{"formula": "SnPt3S4Se4", "sg": "P3m1, trigonal", "xc": "r2SCAN+D3(BJ)", "cell length a [Å]": 3.661, "length of lattice vector c [Å]": 21.80, "crystallographic density D_x [g/cm³]": 7.536, "average nearest-neighbour interatomic distance [Å]": 2.495, "shortest center-to-vertex distance in the S coordination polyhedron [Å]": 2.412, "distance from sulfur to the furthest atom in its first coordination sphere [Å]": 2.572}
{"formula": "2H-MoTe2", "xc": "HSE06", "calculated E_g [eV]": 1.19, "experiment": "band gap 0.96 eV (2H (alpha), 77 K, scanning tunneling spectroscopy)"}
{"formula": "Ti6CoAu", "sg": "I4/mmm", "xc": "r2SCAN", "mean atomic volume [Å³/atom]": 15.9}
{"formula": "Ni4Cu3In3", "sg": "P2/m, monoclinic", "xc": "HSE06", "DOS within ~0.2 eV of E_F [states/eV per atom]": 0.336}